Crystal	Symmetry	Case	Method	Remark	Result	lab value
marcasite-type RuTe2	-	temperature: 600, bands: hse06, carriers: electrons, doping: 19	r²SCAN's bands fitted to HSE06's (with spin-orbit coupling)	-	energy gap Eg of the band structure used, at the HSE06+SOC level 0.97 eV	-
Cs2Rb2K2O	No. 142	wavelength: 633, thickness: 10	r²SCAN	-	smallest eigenvalue of the plasma frequency tensor 1.86 eV; intermediate principal plasma energy normalized to the largest 1; photon-energy span of the optically clear window above the lowest-lying plasmon mode 9.86 eV; optical reflectance for 633 nm light 67 %; plasmonic figure of merit −ε′/ε″ at 633 nm 1.75; CIE 1976 lightness (L*) 80	-
Y4C7	No. 14	-	HSE06	-	E_form -0.35 eV/atom	-
Ti3S4	P-3m1	-	rev-vdW-DF2	-	magnetic moment 0.00 μB/atom	-
FeBe2B2	No. 12	-	a learned potential, on a structure that the potential relaxed and DFT didn't	-	V_MLIP (MLIP-relaxed geometry, not DFT-relaxed) 8.13 Å³/atom; MLIP formation energy (MLIP-relaxed structure, no DFT relaxation) 0.014 eV/atom; MLP-predicted formation energy with respect to competing phases for a structure relaxed by the MLP only, without DFT 208 meV/atom	-
TiSiO4	Cmmm	(010) surface	r²SCAN	-	surface energy per unit area 0.91 J/m²	-
MgGaAlO4	No. 74	temperature: 300	r²SCAN	-	lattice thermal conductivity along the c axis at 300 K (BTE, r2SCAN) 41.66 W m⁻¹ K⁻¹	-
brookite TiO2	Pbca	-	r²SCAN	-	density ρ 4.12 g/cm³; energy relative to competing phases -146 meV/atom; cohesive energy per atom 6.78 eV/atom	density = 4.17 g/cm³ (brookite, theoretical density); TiO2 (rutile, P42/mnm): cohesive energy = 6.5805 eV per atom (0 K)
YMnCo4	No. 186	-	r²SCAN	-	volume 14.0 Å³/atom	-
BeB2C2	No. 59	-	HSE06	-	calculated min. direct gap 1.68 eV	-
ScGa(BO3)2	No. 148	-	r²SCAN	-	calculated band-gap energy 5.04 eV	-
TiSi39C40	No. 6	(001) surface	r²SCAN	may be polar	surface energy per unit area 3.95 J/m²	-
BeCl2	No. 137	-	HSE06	-	calculated band-gap energy 7.03 eV	-
Cu2PuO4	No. 88	-	r²SCAN+U	-	calculated min. direct gap 1.22 eV	-
Mg3TiNi8Ga3Ge	Pm-3m	-	r²SCAN	-	E_form -0.36 eV/atom	-
antiperovskite Nd3InN	Pm-3m	-	r²SCAN	4f moments left out	magnetic moment 0.00 μB/atom	-
Mo2O3	R-3c	-	r²SCAN+U	without scattering by spins	lattice thermal conductivity along the a axis at 300 K from the Boltzmann transport equation with r2SCAN+U 23.68 W m⁻¹ K⁻¹; b-axis lattice thermal conductivity κl at T = 300 K from Boltzmann transport theory at the r²SCAN+U level 23.68 W m⁻¹ K⁻¹; phonon thermal conductivity in the c direction at 300 K from the BTE with r2SCAN+U force constants 39.30 W m⁻¹ K⁻¹; lattice thermal conductivity along the most conductive direction at 300 K (BTE, r2SCAN+U) 39.30 W m⁻¹ K⁻¹; average κL at 300 K without isotope scattering (r2SCAN+U, phonon BTE) 30.20 W m⁻¹ K⁻¹	-
Ni5SbAs	P4/mmm	-	r²SCAN	the magnetic order is undecided	magnetic moment 0.07 μB/atom	-
KBaBiUO7	Imma	-	a search for other structures (HSE06, from learned potentials' guesses)	-	energy of the lowest-lying other polymorph found by crystal structure prediction with respect to the given structure 27 meV/atom	-
SrSc2O4	No. 63	-	r²SCAN	-	elastic shear modulus 86 GPa; Young's modulus of elasticity 217 GPa	-
Fe2O3	No. 58	-	r²SCAN+U	-	volume 12.1 Å³/atom	Fe2O3 (R-3c): volume = 10.09 Å³/atom (diffraction)
Zn3Si2P6H4	No. 122	-	r²SCANh	-	electronic dielectric constant 7.07; lowest zone-centre optical mode frequency 56 cm⁻¹; max. Gamma-point phonon frequency (incl. LO/TO splitting) 2489 cm⁻¹	-
Mg6HfN2	P-3m1	-	r²SCAN	-	E_form -0.67 eV/atom	-
BaAg2GeTe4	I-42m	-	HSE06	-	calculated band-gap energy 0.32 eV	-
ZnSi5As2	No. 115	-	HSE06	-	E_form -0.10 eV/atom	-
Ca3Fe2O7	No. 4	-	r²SCAN	the magnetic order is undecided	magnetic moment 0.00 μB/atom	-
Bi4Ti3O12	Aea2	-	HSE06	-	calculated min. direct gap 4.10 eV; density ρ 7.90 g/cm³; energy relative to competing phases 2 meV/atom	density = 7.85 g/cm³ (orthorhombic)
Mg2GaSbN4	No. 121	-	HSE06	-	calculated band-gap energy 2.45 eV	-
Bi8Zr3Ti5O28	No. 1	-	HSE06	-	calculated band-gap energy 4.06 eV	-
BaZnSnAs	No. 139	-	r²SCAN+rVV10	-	bulk modulus B0 48 GPa	-
Zr3GeO8	No. 121	-	G₀W₀@r²SCAN (with r²SCAN's spin-orbit coupling added)	-	calculated lowest direct G₀W₀ quasiparticle gap including SOC 6.34 eV; calculated G₀W₀+SOC gap difference Eg(direct) − Eg(fundamental) 0.19 eV	-
Zn2SnGeP4	No. 82	temperature: 300	Boltzmann equation in PET-MAD, on a structure that the potential relaxed and DFT didn't	-	ratio of coherences' conductivity κC to total lattice thermal conductivity at 300 K (Boltzmann equation, machine-learned force field) 0.27 %; τ_4ph⁻¹/τ_tot⁻¹ for heat-carrying phonons at T = 300 K (machine-learned potential, Boltzmann equation) 9.6 %; MFP below which phonons contribute 50% of κ_lat at 300 K (ML potential, BTE) 345.0 nm; κph(300 K) along a from Boltzmann transport with a machine-learned force field 31.40 W m⁻¹ K⁻¹; κph,b (300 K, MLIP + BTE) 31.40 W m⁻¹ K⁻¹; lattice contribution to the c-axis thermal conductivity at 300 K from Boltzmann transport theory with a machine learning potential (MLP) 30.09 W m⁻¹ K⁻¹	-